| compound | symmetry | case | functional | remark | result | experiment |
|---|---|---|---|---|---|---|
| Al2SiO5 glass | - | reaction Al-O + H2O → Al-OH + H-O of one molecule with one Al-O bond, at one 1.87 Å bond picked as typical, with the attacked Al bonded to 5 O, and the leaving O to 4 Al at angles of 84°, 123° and 138° to the bond | transition-state theory on r²SCAN+rVV10 | not checked against measurements; a learned potential made the glass; other bonds change too; may be several orders of magnitude too high; the search is unsure in glasses with a metal; the highest of 2 saddles; includes the molecule's move from another atom, where it may react more easily; no tunnelling or back reaction | intrinsic rate constant at 25 °C with the molecule in place at the bond (log10 of the value in s⁻¹) -23.0 | - |
| the aqueous cleavage of the B-N bond of B(OH)2-NHBH2 (a cluster model of boron nitride) by water | - | 3 further explicit waters, in pure water, associative path | PBE0-D3(BJ)/SMD//B3LYP-D4 | this method missed its lab check; a lower path may exist | effective activation Gibbs energy at 25 °C (maximum rise above the lowest preceding minimum, reactants included) 99.0 kJ/mol; log10 of the pseudo-first-order Eyring rate constant per bond in s⁻¹ at 25 °C in pure water -4.6 | - |
| Gd,F-codoped polar orthorhombic HfO2 (Pca2₁) with Gd on 3.12% of cation sites and F on 1.56% of anion sites | - | stress-free, one quasi-random Hf31GdO63F cell, uniform polarization reversal with oxygen crossing the cation planes, through Pbcm | HSE06 on r²SCAN+rVV10 geometries | not checked against measurements | polarization reversal barrier 194.3 meV per formula unit | - |
| cubic gallium(III) antimonide | F-43m, No. 216 | CTB on (111), a rotation twin, under 3% compressive strain along the plane's normal, counting the work against that constant stress, repeated every 34 Å | r2SCAN meta-GGA | not checked against measurements; a shift away from the gap comes only from the repetition | calculated band-gap shrinkage 0.038 eV; valence band edge shift with respect to the perfect crystal -0.003 eV; conduction band offset relative to the perfect crystal (positive upward) -0.041 eV | - |
| gas-phase dissociative ionization e⁻ + MoMeF5 → MoF5⁺ + CH3 + 2 e⁻ | - | - | CCSD(T)//ωB97X-D3(BJ) | not checked against measurements; some of this molecule's thresholds have a large triples correction | thermodynamic energy threshold E_thr at 0 K 11.19 eV | - |
| the gas-phase dissociation TeBr3⁻ → TeBr2⁻ + Br | - | - | ωB97M-V//ωB97X-D3(BJ) | not checked against measurements | fragmentation energy at 0 K 2.07 eV | - |
| bare amorphous HfO2 substrate | - | tetrakis(ethylmethylamido)hafnium adsorbed, 1.19 nm² cell, gas at 10 Pa | transition-state theory on HSE06-D3(BJ)//r²SCAN+rVV10 | not checked against measurements; crowded by its periodic images; one patch of a glass that a learned potential made; the adsorbed molecule has a nearly broken bond | lg θ_eq for molecular adsorption at 250 °C, with no reactions considered 0.0 | - |
| gaseous La(iBu)3 | - | - | PBE0-D3(BJ) | - | d(La-C), centre to ligand 2.474 Å; partial charge on the central La from IAO population analysis 1.01 e; QTAIM atomic charge q(La) at the central atom 1.81 e | - |
| regular O atom near the interface of SiO2 on the polar faces of 4H-SiC | - | 0.9 Å into the amorphous SiO2 from interface 1, the Si face, (0001), of 4H-SiC against SiO2, total charge +1, reaction: H in a bond of the channel → H on the interface's O | HISS + transition-state theory with a kT/h prefactor | one path at one site in one model; not checked against measurements | log10 k_f (k_f in s⁻¹, ZPE-corrected) at 125 °C 5.3; log10 k_f (k_f in s⁻¹, ZPE-corrected) at 400 °C 8.6; base-10 logarithm of the reverse rate constant (s⁻¹) including zero-point energy at 125 °C -7.0; base-10 logarithm of the reverse rate constant (s⁻¹) including zero-point energy at 400 °C 1.4 | - |
| gas-phase dissociative electron attachment e⁻ + Sn(allyl)Me3 → SnMe3 + allyl⁻ | - | - | PBE0-D3(BJ)//ωB97X-D3(BJ) | not checked against measurements | thermodynamic energy threshold E_thr at 0 K 1.82 eV | - |
| C15 CaPd2 | Fd-3m, No. 227 | r2SCAN structure | HSE06 hybrid DFT | - | resistivity–mean free path product, constant-λ approximation 23.2 ×10⁻¹⁶ Ω m² | - |
| substitutional Al_Si in the a-SiO2-based stack between Mo(110) electrodes, O excess 1.8 nm⁻² | - | 9.2 Å from the electrode's outer plane at interface 1, in the amorphous SiO2, at a site bonded to 4 O, 8.9×10¹³ per cm² | LAK | one site in one model | defect charge state q at the Fermi level of the electrode -1 e; Bader electrons gained by the electrode from the defect -0.40; Bader charge of the Al atom 2.61 e | - |
| TiN(111), with a full layer of O in the places of the next N | - | band of the symmetric Ti-O stretch of O bonded to three Ti (the highest in wavenumber of 3 such; one mode per cell), 0.9 nm² cell | rev-vdW-DF2 | such values missed their lab check in r2SCAN+rVV10; an idealized termination | harmonic frequency 597 1/cm | - |
| bare Cu(111) | - | Mg atom (bonded to 4 C, and to 4 Cu of the surface) of intact adsorbed MgCp2, coverage 1.14 per nm² | PBEsol ΔSCF on r²SCAN+rVV10 geometries | its lab check passed, but had no case like this; partly dissociated, with a bond stretched by over 18%; its calibration, in a metal, may not carry over; at best metastable, as a reacted form is lower | Mg 2p3/2 XPS peak position on a Fermi-referenced binding-energy scale calibrated with one measured line 49.89 eV | - |
| gallium mononitride | - | Co at an interstitial site (Co_i), charge +1, spin 1, about C3v symmetry, nucleus: N with 4 Ga at 1.94 to 1.96 Å, 5.55 Å from the atom with the most spin, mean of 3 alike | r²SCAN on HSE06 geometries | in a test radical the isotropic part was over 25% off the all-electron value | ¹⁴N isotropic hyperfine coupling constant 0.71 MHz; ¹⁴N dipolar HFCC A_dip (A∥ = A_iso + 2A_dip) 0.11 MHz | - |
| 2H-MoS2 (P63/mmc) with 6.25% of the S atoms replaced by N (2.3×10²¹ cm⁻³) | - | bulk layered crystal, periodic array of neutral dopants, at the undoped r2SCAN+rVV10 lattice, no spin-orbit coupling | HSE06 on r²SCAN+rVV10 geometries | not checked against measurements; its carriers are neither clearly free nor bound | E_C(doped) − E_C(undoped) with the host cores aligned 0.147 eV; fraction of spectral weight preserved at the conduction band edge 87 %; nitrogen character of the conduction band edge 0.8 % | - |
| amorphous TiO2 surface with an OH density of 4.1 nm⁻² | - | reaction O-H* + Ru(tmm)(CO)3 → O-Ru(CO)3(tmm·H)* (Ru(tmm)(CO)3 = tricarbonyl(trimethylenemethane)ruthenium) at a full inhibitor layer of aniline (bound by aniline + OH* → C6H6N* + H2O; 2.7 per nm²), 1.46 nm² cell | HSE06-D3(BJ)//r²SCAN+rVV10 | not checked against measurements; one patch of a glass that a learned potential made; other bonds change too | E(adsorbed products) − E(separated reactants) -1.30 eV | - |
| Ba/F co-substituted anatase TiO2 with 1 Ba on the Ti sublattice and 2 F on the O sublattice per 16 f.u. | - | lowest arrangement found, stress-free, space group P-4m2, the ideal anatase cell's axes a ≤ b | PBEsol on r²SCAN+rVV10 geometries | this method missed its lab check | high-frequency dielectric constant along a 6.20; high-frequency relative permittivity ε_∞ in the b direction 6.20; optical permittivity ε_∞ along c 5.86 | - |
| [Zn(NH3)2(OH)(H2O)2]⁺ in aqueous solution | - | trigonal bipyramidal, singlet | B3LYP-D4/C-PCM with no outer waters | - | r(O–H) for the most positive H 0.971 Å; zero-point vibrational energy (ZPVE) 356.4 kJ/mol; CN of Zn 5 | - |
| cubic nickel monoaluminide | Pm-3m, No. 221 | W_Al at the (110) APB, with a shift of 1/2[1-11], after sliding sideways from the ideal structure | PBEsol on r²SCAN geometries | not checked against measurements | ΔE_seg (site adjacent to the fault plane, nearest position, negative = segregation favored) -0.260 eV | - |
| gaseous GaMe(NHMe)⁺ | - | cation of: methyl(methylamido)gallium | ωB97M-V//ωB97X-D3(BJ) | - | multiplicity of the most stable spin state 1 | - |
| orthorhombic Ga5 Zr3 | Cmcm, No. 63 | r2SCAN structure, axes b < a < c | PBEsol + Boltzmann transport with a constant mean free path | the same calculation in r2SCAN missed its lab check | low-field ordinary Hall constant at 295 K for a field applied along the a direction (positive if hole-like) 8.77 ×10⁻¹⁰ m³/C; ordinary low-field Hall coefficient R_H for B ∥ b at 295 K (negative for electrons) 5.49 ×10⁻¹⁰ m³/C; ordinary weak-field Hall coefficient at 295 K with the field along the c axis (negative for electron-like carriers) 4.21 ×10⁻¹⁰ m³/C; directional mean of the ordinary Hall coefficient for ω_cτ ≪ 1 at 295 K (R_H < 0 for electrons) 6.15 ×10⁻¹⁰ m³/C | - |
| gas-phase dissociative electron attachment e⁻ + Hf(SiMe3)Cl3 → HfCl3⁻ + SiMe3 | - | - | PBE0-D3(BJ)//ωB97X-D3(BJ) | not checked against measurements | thermodynamic energy threshold E_thr at 0 K 1.46 eV | - |
| gas-phase ion-pair formation e⁻ + W(tBu)Cl5 → WCl5⁻ + tBu⁺ + e⁻ | - | - | ωB97M-V//ωB97X-D3(BJ) | not checked against measurements; far from the other functionals | thermodynamic energy threshold E_thr at 0 K 3.50 eV | - |
| cubic cobalt disilicide(210) | Fm-3m, No. 225 | outer planes as cut: Si2/Co/Si2/Co at depths of 0.0/0.6/1.2/1.8 Å | optB88-vdW//rev-vdW-DF2 | not checked against measurements | electron work function 5.1 eV | CoSi2 (Fm-3m): work function 4.77 eV (photoemission in ultrahigh vacuum) |
| gaseous WF6(AsH3) | - | - | PBE0-D3(BJ) | - | d(W-F), centre to ligand 1.833 Å; d(W-As), centre to ligand 4.603 Å; partial charge on the central W from IAO population analysis 2.48 e; QTAIM atomic charge q(W) at the central atom 3.57 e | - |
| hexagonal zirconium boride | P6/mmm, No. 191 | Al diffusion via vacancies, on Zr's site, paired with a vacancy of Zr | r2SCAN meta-GGA | - | Q_B(Al, TS) from Bader charge analysis 1.91 e; μ(Al) at the transition state 0.0 Bohr magnetons; relaxation volume at the saddle point -1.5 Å^3; minimum Al-B distance at the transition state 2.29 Å; minimum Al-Zr distance at the transition state 2.69 Å | - |
| amorphous SiO2 surface with an OH density of 4.1 nm⁻² | - | reaction O-[C5H13O2Si]* + RuCp2 → O-Ru(C5H5)* + [C5H13O2Si]C5H5 (RuCp2 = bis(cyclopentadienyl)ruthenium) at a full inhibitor layer of trimethoxy(propyl)silane (bound by Si(nPr)(OMe)3 + H* → SiC5H13O2* + CH4O; 2.8 per nm²), less one molecule per cell,, 1.45 nm² cell | HSE06-D3(BJ)//r²SCAN+rVV10 | not checked against measurements; one patch of a glass that a learned potential made; the slab has a lower form | E(adsorbed products) − E(separated reactants) 3.19 eV | - |
| Al2O3 | - | recoiling Al atom, corundum structure, bonded to 6 O, 190-atom cell at 0 K, kicked about 3° off [11-20], 29° from pointing at a bonded neighbour, on a line that passes 0.2 Å from the Al atom 4.8 Å ahead, one trajectory after a recoil of 42.8 eV | r²SCAN molecular dynamics | - | PKA displacement magnitude Δr(t = 3.22 fs) 0.55 Å; PKA displacement magnitude Δr(t = 5.19 fs) 0.86 Å; PKA displacement magnitude Δr(t = 7.32 fs) 1.14 Å; PKA displacement magnitude Δr(t = 10.71 fs) 1.50 Å; PKA displacement magnitude Δr(t = 16.81 fs) 2.06 Å; PKA displacement magnitude Δr(t = 24.56 fs) 2.36 Å | - |
| unsupported 5-cation-layer (111) slab cleaved from ferroelectric o-Hf0.5Zr0.5O2 (Pca21) | - | polar axis c, Hf and Zr in alternate planes, at -1.5% biaxial strain, with 1 × (OH⁻ added on the positive face and H⁺ added on the negative face) per 44 Å² cell | r²SCAN+rVV10 | not checked against measurements | surface formation energy (mean of both faces, relative to the equally strained crystal and free H2O at 0 K) 1.1 J m⁻²; energy relative to the bulk monoclinic (P21/c) phase without strain and free H2O at 0 K 369.7 meV per cation; energy of the equally strained parent crystal relative to the unstrained bulk monoclinic (P21/c) phase 58.1 meV per cation; reaction energy relative to the bare film per pair of charges added to the surfaces, with uptake of H2O (negative if favorable) -2.629 eV | - |
| orthorhombic Ge7 Re3 | Cmcm, No. 63 | r2SCAN structure, axes a < b < c | r²SCAN with spin–orbit coupling + Boltzmann transport with a constant mean free path | the same calculation in r2SCAN missed its lab check; so anisotropic that a polycrystal's value can lie far from the mean | apparent carrier concentration from the magnitude of the mean Hall coefficient at 295 K 0.300 ×10²² cm⁻³; μ_H(295 K) per nm of mean free path 2.76 cm²/(V s) | - |
| OH/H-terminated Si(100)-(2×1) (one of each per dimer, all OH on the same side of the dimer row) | - | S atom (in F4S, which has no bond to the surface; bonded to 4 F) of reacted SF6 (split into F4S (with no bond to the surface) and 2 × F (on Si)), coverage 0.85 per nm² | PBEsol ΔSCF on r²SCAN+rVV10 geometries | not checked against measurements; other products may be lower; less sure, as electrons probably drifted into a level that the hole pulls down; a charge-transfer final state, so the main line may lie higher | S 2p3/2 CLS relative to S coordinated to 6 F in an isolated SF6 molecule -6.25 eV | - |